First-principles data

trigonal Cd$_2$ZnS$_2$Se [P3m1, trigonal], (11-20)-oriented surface, 4.1 Å thin film by PBE → electron affinity 3.8 eV
C40 TaSi$_2$ [P6$_2$22, hexagonal], (0001)-oriented surface, 13.2 Å thin film by PET-OMAD-S (machine-learned potential) → surface energy 2.3 J/m²
orthorhombic ordered Sn$_{0.5}$Ge$_{0.5}$Se [Pmc2$_1$, orthorhombic], two-dimensional (2D) nanosheet, 3L by LDA (remark: doubtful) → ionization energy 5.0 eV
alpha-quartz SiO$_2$ [P3$_2$21, trigonal], (0001)-oriented surface, 9.1 Å thin film by r2SCAN → surface energy 2.6 J/m²; vs measured: SiO2 (quartz, P3121): mean surface energy 0.78 J/m² (powder)
rhombohedral LiGaAsI [R3m, rhombohedral] by PBE → formation energy -0.7 eV per atom
rhombohedral LiPF$_6$ [R-3, rhombohedral], Nb$_{\mathrm{P}}$ defect, 1-in-4 replacement by PET-MAD-S 1.6 (machine-learned potential) → substitution energy -3.2 eV
tetragonal SrTiO$_3$ [I4/mcm, tetragonal] by r2SCAN → electron effective mass 0.62 electron masses; vs measured: electron mass 1.5 m_e (single crystal, quantum oscillations)
trigonal In$_2$AlP$_3$ [P-3m1, trigonal], (10-10)-oriented surface, 6.5 Å thin film by PBEsol → surface energy 0.6 J/m²
K3Ta2NbO9 [P4/mmm], neutral Nb-on-Ta antisite, 30-atom cell by PBE (remark: doubtful: the cells may differ in a second way, such as a distortion that only some of them made, so their differences needn't come from the stated change) → calculated widest gap near the Fermi level 1.445 eV, calculated gap between filled and empty levels 1.445 eV
orthorhombic AlBN$_2$ [Pmc2$_1$, orthorhombic] by HSE06@PBE → calculated band gap 5.6 eV
rock salt HfC, vanadium-on-Hf substitution, 1-in-16 replacement by PBE → density of states within about 0.4 eV of the Fermi level 0.189 states/eV per atom
zinc blende TiC [F-43m, cubic], (110)-oriented surface, 5.0 Å thin film by PBEsol → work function 3.5 eV; vs measured: TiC (Fm-3m): work function 3.7 eV ((110) face)
trigonal SnSSe [P3m1, trigonal], two-dimensional (2D) nanosheet, 3L by PBE+D3 (remark: doubtful) → electron affinity 5.2 eV
NiAl, (110)-cut slab, ~14 Å thick, outermost Al replaced by Fe by LDA → calculated band gap 0.0 eV
trigonal Mg$_2$Zn$_4$S$_3$Te$_3$ [P3m1, trigonal], V$_{\mathrm{Te}}^{×}$ defect (site 3 of 3), supercell size: 36 atoms, reference: pure elements by PET-OMat-S (machine-learned potential) → formation energy 2.9 eV
Hg4Mg3Zn3S4Te6 [Pm] by WC (remark: doubtful: it includes the strain energy of another functional's geometry) → energy of mixing from Hg2Zn3S2Te3 and Hg2Mg3S2Te3 in the Cm structure 9.143 meV/atom